Simulation summary

| formula | symmetry | system | observed | theory | remark | result |
|---|---|---|---|---|---|---|
| GeBiSbTe4 | R3m, No. 160 | - | - | LDA | - | V/N 30.3 Å^3/atom |
| Fe2B | I4/mcm | (101) surface, 4.8 Å film | - | PBEsol | - | mean nearest-neighbour (NN) spacing 2.041 Å; height difference between the highest and lowest nuclei in the film 3.575 Å; minimum atomic pair distance r_min 1.979 Å |
| Hf5NbC6 | C2/m, No. 12 | (010)-oriented surface, 4.9 Å thin film | - | PW91 | - | work function Φ 3.10 eV |
| Y3Au3Sb4 | I-43d | neutral Sb vacancy, 40-atom cell, from the pure elements | - | PBEsol | - | formation enthalpy 2.72 eV |
| GaInAsBi | P3m1 | (11-20) surface, 4.3 Å film | - | LDA | - | mean nearest-neighbour (NN) spacing 2.502 Å; height difference between the highest and lowest nuclei in the film 2.952 Å; minimum atomic pair distance r_min 2.389 Å |
| Sr2CrVO6 | Fm-3m, No. 225 | neutral vacancy on the Sr sublattice (v_Sr), 40-atom supercell, elemental reference states | - | PBE | doubtful | formation enthalpy 5.70 eV |
| LuF3 | P-3m1 | (11-20) surface, 5.8 Å film | - | PBEsol | doubtful: it includes the strain energy of another functional's geometry | surface energy σ 0.54 J m-2 |
| ordered AlP0.5As0.5 | P3m1, No. 156 | Se substitutional on P (Se_P), +1.2% (0001) epitaxial strain, dopant fraction 1/9 | - | PBE | - | unit cell dimension a 4.011 Å; c-axis lattice parameter 6.474 Å; average distance from the impurity site to the 4 nearest atoms 2.573 Å; relative change in volume per atom -0.183 % |
| BAs | - | C substituting for As in a sheet, 1 in 16 | - | HSE06 | doubtful: the run may have ended in a false, metastable or unconverged electronic or spin state | theoretical largest energy gap near the Fermi level 1.104 eV; theoretical E_LUMO − E_HOMO 0.000 eV; net magnetic moment of the simulation cell (spin only) 1 Bohr magnetons; max. atomic spin moment ms 0.059 Bohr magnetons |
| InGaSc2O6 | R3 | - | - | MACE-MPA-0 (machine-learned potential) | - | V/N 11.8 Å^3/atom |
| NiAs-type NiSe | - | - | a = 3.65, c = 5.34 Å (sederholmite, nickeline type), density 7.2 g/cm³ (hexagonal, 298 K) | r2SCAN | - | unit cell dimension a 3.652 Å; c-axis lattice parameter 5.262 Å; theoretical density 7.522 g/cm3; mean nearest-neighbour (NN) spacing 2.485 Å; minimum atomic pair distance r_min 2.485 Å |
| rock-salt SnSe | - | - | volume 27.27 Å³/atom (diffraction) | PBEsol | - | V/N 26.2 Å^3/atom |
| Na4MgCdCl8 | P2/m, No. 10 | - | - | SevenNet-l3i5 (machine-learned potential) | - | polycrystalline shear modulus in the Voigt-Reuss-Hill approximation 10.10 GPa; Young's modulus (Voigt–Reuss–Hill average) 26.53 GPa; maximum phonon frequency at Γ (simulation cell) 305.8 cm-1; enthalpy of mixing ΔH_mix from the Pbam end members Na2CdCl4 and Na2MgCl4 1.345 meV/atom; Poisson's ratio from the Hill-averaged bulk and shear moduli 0.313; longitudinal wave velocity of the polycrystalline aggregate 3.815 km s⁻¹ |
| NiAs2 | Fm-3m, No. 225 | - | - | PBE | - | Poisson's ratio from the Hill-averaged bulk and shear moduli 0.382; longitudinal wave velocity of the polycrystalline aggregate 4.696 km s⁻¹; speed of sound (shear waves, polycrystal) 2.051 km s⁻¹; Debye temperature ΘD from the average sound velocity 269.2 K |
| WMo3S4Se4 | P3m1 | neutral Mo vacancy (next to 3 S and 3 Se), 36-atom cell | - | PBE+D3(BJ) | - | average outward displacement of the defect's nearest neighbors -0.015 Å; maximum displacement of a host atom from its unrelaxed position 0.154 Å |
| ordered Si0.625Ge0.375 | P-43m, No. 215 | neutral vacancy on the Si sublattice (V_Si) (next to 4 Si), supercell size: 32 atoms | - | PBEsol | doubtful: the moment doesn't fit the electron count, so bands are partly filled on this k-mesh | net magnetic moment of the simulation cell (spin only) 0.667 Bohr magnetons; max. atomic spin moment ms 0.038 Bohr magnetons |
| CSi2 | P-3m1, No. 164 | Sn substitutional on C (Sn_C), 1/8 substitution | - | SCAN | - | density of states within about 0.4 eV of the Fermi energy 0.172 states/eV per atom |
| Sn2CGe | R3m | - | - | PBEsol | - | unit cell dimension a 3.900 Å; c-axis lattice parameter 19.84 Å; theoretical density 6.139 g/cm3; mean nearest-neighbour (NN) spacing 2.316 Å; minimum atomic pair distance r_min 2.196 Å |
| TiTaGe2Si2 | C2, No. 5 | (100)-oriented surface, 8.5 Å thin film | - | PBEsol | - | density of states within about 0.2 eV of the Fermi energy 0.619 states/eV per atom |
| YBiAlGaO6 | R3, No. 146 | - | - | WC | - | mh* (harmonic average over directions) 1.581 m0 |
| CoNi2Si6 | Immm, No. 71 | (100)-oriented surface, 3.8 Å thin film | - | r2SCAN | doubtful | density of states within about 0.2 eV of the Fermi energy 0.290 states/eV per atom |
| ordered SnS0.75Se0.25 | Pm, No. 6 | - | - | LDA | doubtful: it includes the strain energy of another functional's geometry | ΔHf -0.46 eV per atom |
| Al8AsP3Bi4 | R3m, No. 160 | - | - | PBE | - | theoretical Eg 0.00 eV |
| SnSi7C6Ge2 | Pm | Fe substituting for Si (site 6 of 7), 14.3% Fe | - | r2SCAN+rVV10 | doubtful: the cells may differ in a second way, such as a distortion that only some of them made, so their differences needn't come from the stated change | net magnetic moment of the simulation cell (spin only) 2.475 Bohr magnetons; max. atomic spin moment ms 2.206 Bohr magnetons |
| SnZnSe2 | R3m, No. 160 | two-dimensional crystal, 2-layer stack | - | GLLB-SC | - | theoretical minimum direct band gap 1.530 eV |
| TaNb2P3 | P-6m2, No. 187 | neutral vacancy on the P sublattice (V_P) (next to 3 Nb and 3 Ta), 24-atom supercell, elemental reference states | - | PBE | - | formation enthalpy 4.20 eV |
| PtSn4 | Ccce, No. 68 | - | volume 23.39 Å³/atom (diffraction) | PBEsol | - | V/N 23.4 Å^3/atom |
| YAlO3 | R-3c | (11-20) surface, 10.5 Å film | - | PBE | - | ionization potential 6.53 eV |
| In3GaSe3S | - | two-dimensional crystal | - | HSE06 | - | ionization potential 6.46 eV |
| FeB | Pnma, No. 62 | (001)-oriented surface, 4.0 Å thin film | - | PET-OMat-S (machine-learned potential) | - | surface energy σ 2.80 J m-2 |
| delta′-Ti2N | I41/amd, No. 141 | (110)-oriented surface, 5.8 Å thin film | - | MACE-MPA-0 (machine-learned potential) | - | surface energy σ 2.51 J m-2 |
| Ti | Fm-3m | (110) surface, 12.9 Å film | Ti (P63/mmc): mean surface energy 1.7 J/m² | PBEsol | - | surface energy σ 2.08 J m-2 |